Simulation summary

Pb3Ga3Au4 in P3m1, #156
functional: DFT-PBEsol
density of states within about 0.2 eV of the Fermi level: 0.333 states/eV per atom

C6H8Cl2N2Pd in P2/c, +1% biaxial strain in the (010) plane
functional: r²SCAN+rVV10
volume: 11.4 Å³/atom
measured: unstrained C6H8Cl2N2Pd (P2/c): volume 11.60 Å³/atom (296 K, diffraction)

AlIn2SbAs2 in Imm2, #44
functional: PET-OMat-S (machine-learned potential)
elastic Debye temperature: 245.2 K

C6H4BrNO in P21, #4, pressurized to 3 GPa
functional: HSE06+D3(BJ)
computed band gap: 2.30 eV

HgPb4Te5 in I4/mmm, #139, +1% (001) biaxial strain
functional: GFN1-xTB (tight binding)
energy relative to the unstrained cell: 4.830 meV/atom
mean in-plane stress, positive in tension: 2.590 GPa

CoTi in Pm-3m, #221, ε_biax = +2% in the (110) plane, all other strains zero
functional: PBEsol+DMFT
computed band gap: 0.00 eV
measured: unstrained CoTi (Pm-3m): band gap 0 eV (a metal, no gap)

InCoFeTi in F-43m, #216
functional: MACE-MPA-0 (machine-learned potential)
volume: 14.2 Å³/atom

FeV3 in Pm-3n, #223
functional: PET-OMat-S (machine-learned potential)
shear modulus (Hill average): 89.61 GPa
Young's modulus (Hill average): 236.3 GPa
elastic constant C11: 389.2 GPa
elastic constant C12: 130.6 GPa
elastic constant C44: 69.84 GPa
Poisson's ratio (Hill average): 0.318

AlBi2S4I in C2/m, #12
functional: HLE17
computed band gap: 2.06 eV

Al5Mo in P6322, #182
functional: r²SCAN-L
remark: doubtful: it includes the strain energy of another functional's geometry
formation energy: -0.26 eV/atom

Ga5NPAs3 in P1, #1, P1 chemical order, 45% hetero-pairs
functional: DFT-r2SCAN
volume: 19.5 Å³/atom

C20H16 in P-1, at 3 GPa
functional: SCC-DFTB+LJ (tight binding)
computed smallest direct gap: 3.700 eV

SnPbAg2O4 in P-6m2, #187
functional: MACE-MPA-0 (machine-learned potential)
elastic constant C11: 70.24 GPa
elastic constant C12: 82.86 GPa
elastic constant C13: 64.13 GPa
elastic constant C33: 123.5 GPa
elastic constant C44: 9.98 GPa

Mg2CdZnS4 in P3m1, P3m1 order with 30% unlike pairs
functional: PET-OMAD-S (machine-learned potential)
formation energy: -1.06 eV/atom

Bi2Pb2O7 in Fd-3m
functional: DFT-HSE06
volume: 14.6 Å³/atom

CGe8Si3 in P3m1, #156
functional: DFT-r2SCAN
density of states within about 0.4 eV of the Fermi level: 0.082 states/eV per atom